Calculations on SrRhSn (P4/nmm, no. 129) (+3% strain applied along the [110] axis) with AM05 (remark: doubtful: the result may owe much to the strain of another method's geometry) yield a DOS near EF (about ±0.2 eV) of 0.891 states/eV per atom.

Calculations on MgAl2SnAs4 (I-42m, no. 121) with DFT-HSE06 yield a mass density of 4.104 g/cm^3, an avg. NN distance rNN of 2.508 Å, a cell parameter a of 5.858 Å, a cell length c of 11.71 Å and an avg. distance from Al to its 4 NNs of 2.479 Å.

With DFT-PBEsol, we obtain for Ba6Se3TeS2 (C2/m, no. 12) a lowest zone-center optical phonon frequency (negative if imaginary) of 47.16 cm⁻¹, a mean clamped-ion dielectric constant of 5.499 and an orientationally averaged refractive index in the long-wavelength limit of 2.345.

With DFT-HSE06, we obtain for BaAuAgGe2 (F222, no. 22) a DOS near EF (about ±0.4 eV) of 0.323 states/eV per atom.

With DFT-PBEsol, we obtain for YRh3P (I4mm, no. 107) (remark: without LO-TO splitting) a top zone-centre optical mode of 470 cm⁻¹.

Calculations on In7P5Sb2 (R3m, no. 160) with DFT (LDA) (remark: doubtful: it includes the strain energy of another functional's geometry) yield a ΔEf of -0.14 eV atom⁻¹.

With r2SCAN-L, we obtain for InBi (P4/nmm) (+1.6% biaxial strain in the (001) plane) (remark: doubtful) a DOS near EF (about ±0.2 eV) of 0.324 states/eV per atom and a strain-induced change in total energy of 4.286 meV/atom.

With MGGAC, we obtain for ordered LiSe0.75S0.25 (P3m1, no. 156) a theoretical Eg (direct) of 1.340 eV.

Calculations on Ti2MoB2 (P4/mbm, no. 127) with BEEF-vdW yield a DOS near EF (about ±0.2 eV) of 0.516 states/eV per atom.

Calculations on TiHfGa6 (P4/mmm) (on the lattice of ScHfGa6) with DFT-HSE06 yield a theoretical band gap Eg of 0.00 eV.

Calculations on Ni4N (Pm-3m) (-0.8% biaxial strain in the (001) plane) with DFT (LDA) yield a magnetic moment per atom of 0.21 μ_B/atom.

Calculations on Zr2N2O (I4/mmm, no. 139) with DFT-r2SCAN (remark: doubtful) yield an average electron effective mass of 0.37 m_e.

With DFT-HSE06, we obtain for KRbNaBiF6 (F-43m, no. 216) (in the KRbNaInF6 lattice) a theoretical band gap Eg of 6.39 eV.

Calculations on Ga3N2As (P3m1) (+2% biaxial strain in the (10-10) plane, other dimensions held) with PET-MAD-S 1.6 (machine-learned potential) (remark: without LO-TO splitting) yield a top zone-centre optical mode of 644 cm⁻¹.

Calculations on NbCu2 (Immm, no. 71) (in the NbPd2 lattice) with DFT-r2SCAN (remark: without LO-TO splitting) yield a top zone-centre optical mode of 173 cm⁻¹.

With SevenNet-l3i5 (machine-learned potential), we obtain for InAl2 (C2/m, no. 12) a lowest zone-center optical phonon frequency (negative if imaginary) of 20.27 cm⁻¹.

Calculations on YRuRh2C (P4/mmm, no. 123) with DFT-PBEsol yield a bulk modulus B of 228 GPa.

Calculations on CaF2 (Fm-3m, no. 225) with AFQMC yield an atomic volume of 13.5 A^3/atom. In the lab, CaF2 (Fm-3m) shows a volume of 13.50 Å³/atom (100 K, diffraction).

With MACE-MPA-0 (machine-learned potential), we obtain for Ti6Hf2NbIn3 (Cmmm, no. 65) a highest phonon frequency at q = 0 for the cell used in the calculation of 200.8 cm⁻¹.

With r2SCAN+D4, we obtain for LiAg2Ga3O6 (C2/m) (remark: without LO-TO splitting) a top zone-centre optical mode of 698 cm⁻¹.

Calculations on Li2AcBSe4 (I-42m, no. 121) with DFT-r2SCAN yield an atomic volume of 21.9 A^3/atom.

Calculations on PbCd4Se5 (Imm2) with PET-OMat-S+D3(BJ) (machine-learned potential) yield an atomic volume of 30.7 A^3/atom.

With TPSS, we obtain for RuGa2 (I4/mmm) a theoretical band gap Eg of 0.00 eV. As measured, RuGa2 (Fddd) has a band gap of 0.42 eV.

Calculations on ZrAs (P63/mmc, no. 194) (NiAs-type starting geometry) with DFT (LDA) yield a DOS near EF (about ±0.2 eV) of 0.604 states/eV per atom, an average Fermi velocity of 4.192 10⁵ m/s and a total-energy difference E − E_P63/mmc of 86.42 meV/atom.

With PET-OMat-S (machine-learned potential), we obtain for Ti2Ta4CN5 (P3m1, no. 156) (remark: without LO-TO splitting) a top zone-centre optical mode of 637 cm⁻¹.

Calculations on CaCrOS (Cmc21) with DFT-PBEsol yield a magnetic moment per atom of 0.00 μ_B/atom.

With DFT-PBEsol, we obtain for Mo5Si (Cmmm, no. 65) a theoretical band gap Eg of 0.00 eV.

Calculations on ZrRh (Cmcm, no. 63) with DFT-PBEsol yield a DOS near EF (about ±0.2 eV) of 0.721 states/eV per atom, an average Fermi velocity of 3.943 10⁵ m/s, a ħω_p (directional average) of 4.417 eV and a product of resistivity and electron mean free path, averaged over directions of 11.60 10⁻¹⁶ Ω m².

With r2SCAN+rVV10, we obtain for NbAs (I41md, no. 109) (-2% equibiaxial strain in (110)) a strain-induced change in total energy of 18.33 meV/atom and an average in-plane stress (σxx + σyy)/2 (tensile > 0) of -8.558 GPa.

With HSEsol, we obtain for Cu2ZrTe3 (C2/m) a theoretical band gap Eg of 0.32 eV.

Calculations on MgCdZnS3 (Cm, no. 8) with DFT-r2SCAN yield a mass density of 3.683 g/cm^3, an avg. NN distance rNN of 2.391 Å, a cell parameter a of 13.23 Å, a b of 3.973 Å, a cell length c of 5.657 Å and an angle β between the conventional lattice vectors a and c of 115.3 degrees.

Calculations on V5NbC2N4 (Amm2, no. 38) (in the Ta5NbC2N4 lattice) with r2SCAN+SOC yield a DOS near EF (about ±0.4 eV) of 0.402 states/eV per atom.